DFT results

We ran rSCAN on rhombohedral SrCa2Tl4O9 [R32] (remark: doubtful) and found that its hole conductivity effective mass (directional harmonic mean) is 1.690 m₀.

We ran MACE-MPA-0 (machine-learned potential) on tetragonal Ni2Ir2GeSi [P4/mmm] and found that its bulk modulus B is 182 GPa.

We ran DFT-r2SCAN on cubic PuSn [Fm-3m] (remark: not the ground state) and found that its mean atomic volume is 32.3 Å3/atom.

When VWMoPd [P4/nmm] is calculated with DFT-HSE06, the calculated E_g is 0.00 eV.

When monoclinic In3Al2AsSb4 [C2] is calculated with AM05 (remark: doubtful: it includes the strain energy of another functional's geometry), the formation energy is -0.14 eV/atom.

When Zn3HgSe4 [Fmm2] (Aem2 order) is calculated with DFT-PBEsol, the formation energy is -0.54 eV/atom.

When Y2FeO4 [I4/mmm] (at 2 GPa) is calculated with DFT-r2SCAN, the volumetric change is -1.133 %.

When rhombohedral K2MnGeF6 [R-3] is calculated with WC, the calculated E_g is 2.21 eV.

We ran GAM on orthorhombic Pb4Sn3S7 [Imm2] (remark: doubtful: it includes the strain energy of another functional's geometry) and found that its formation energy is -0.35 eV/atom.

We ran HSE06+D3 on triclinic C16H16N2S4 [P-1] and found that its calculated E_g is 2.97 eV.

We ran DFT-HSE06 on In5AlN4Sb2 [Pmm2] and found that its calculated E_g is 0.00 eV.

We ran DFT (LDA) on AuHg2GaSe3S [Cm] (remark: doubtful: it includes the strain energy of another functional's geometry) and found that its formation energy is -0.25 eV/atom.

We ran v2-sregTM on tetragonal Sr2FeTaO6 [P4/mmm] ((001) biaxial strain, ε = +3%) and found that its electronic DOS in a window of about ±0.2 eV centered on the Fermi energy is 0.207 states/eV per atom, its spin polarization near the Fermi level is -43.27 % and its maximum site-projected spin moment is 3.796 μB.

We ran DFT-HSE06 on trigonal CdBe7S5Se3 [P3m1] (remark: doubtful: it includes the strain energy of another functional's geometry) and found that its formation energy is -0.96 eV/atom.

When half-Heusler HfPtPb [F-43m] is calculated with DFT-PBEsol (remark: doubtful), the ε(0) is 23.6.

When monoclinic sulphur (S) [C2/c] ((100) biaxial strain, ε = +0.75%) is calculated with HSE06+D3, the d_max from S to its first coordination shell is 2.054 Å and the strain perpendicular to the (100) plane is -1.232 %.

We ran DFT-PBEsol on cubic BaAlO3 [Pm-3m] (with the lattice vectors of BaInO3) and found that its bulk modulus B is 50 GPa.

We ran PET-OMat-S+D3(BJ) (machine-learned potential) on tetragonal Na2MnSnS4 [I-4] (remark: doubtful: it relaxed to a cell whose proportions differ from the given one's by over 8%) and found that its formation energy is -0.90 eV/atom.

We ran DFT-r2SCAN on BaCo2Si [Pmmn] and found that its electronic DOS in a window of about ±0.2 eV centered on the Fermi energy is 0.352 states/eV per atom, its spin polarization near the Fermi level is 13.05 % and its maximum site-projected spin moment is 1.620 μB.

When chalcopyrite copper gallium selenide is calculated with DFT-PBEsol, the mean atomic volume is 21.7 Å3/atom. In experiments on it, the volume is 21.76 Å³/atom (293 K, diffraction).

When MgHg2Se3 [Cc] is calculated with DFT-r2SCAN, the bulk modulus B is 50 GPa.

We ran DFT-PBEsol on tetragonal FeCo5Ge2 [I4/mmm] and found that its electronic DOS in a window of about ±0.2 eV centered on the Fermi energy is 1.104 states/eV per atom, its spin polarization near the Fermi level is -56.64 % and its maximum site-projected spin moment is 2.725 μB.

When rhombohedral InAlO3 [R3c] is calculated with MACE-MPA-0 (machine-learned potential), the formation energy is -2.39 eV/atom.

When orthorhombic SrZn2O3 [Immm] is calculated with DFT-r2SCAN, the average electron effective mass is 0.30 m₀.

When tetragonal IrPd [I41/amd] is calculated with DFT-PBEsol, the mean atomic volume is 14.2 Å3/atom.

We ran DFT (LDA) on monoclinic Ba4SiI4 [C2/m] and found that its calculated smallest valence-to-conduction band gap at the same k-point is 0.580 eV.

We ran r2SCAN+D3(BJ) on CS2 [P42/mnm] (remark: doubtful) and found that its average electron effective mass is 1.51 m₀.

When hexagonal palladium(II) sulfide (PdS) [P63/mmc] is calculated with DFT-r2SCAN, the electronic DOS in a window of about ±0.2 eV centered on the Fermi energy is 0.496 states/eV per atom.

When hexagonal Rh2B3 [P63/mmc] is calculated with DFT-PBEsol, the mean atomic volume is 9.6 Å3/atom.

We ran DFT-PBEsol on trigonal Ni2AuCuSn4 [P-3m1] and found that its mean atomic volume is 18.3 Å3/atom.

When hexagonal RbGaAsH [P63mc] is calculated with DFT-r2SCAN, the average electron effective mass is 0.10 m₀.

When rhombohedral tin sesquiselenide (Sn2Se3) [R-3m] is calculated with r2SCAN+rVV10, the electronic DOS in a window of about ±0.2 eV centered on the Fermi energy is 0.153 states/eV per atom, the G_VRH is 17.68 GPa, the Young's modulus E in the Hill approximation is 44.63 GPa, the stiffness matrix element C11 is 92.82 GPa, the stiffness matrix element C12 is 33.36 GPa and the stiffness matrix element C13 is 13.18 GPa.